beta-cristobalite SiO2 (space group I-42d, No. 122) / SG4 / cell volume per atom 15.5 Å3/atom; vs measured: SiO2 (P3221): volume 13.03 Å³/atom (diffraction)
ZnAl2SiN4 (space group Pm, No. 6) / DFT (PBEsol) / cell volume per atom 10.4 Å3/atom
Mg4PdHg2 (space group R-3m, No. 166) / HISS / cell volume per atom 20.6 Å3/atom
SnPtS4 (space group P3m1, No. 156), -3% biaxial strain in the (0001) plane / rev-vdW-DF2 / cell volume per atom 20.5 Å3/atom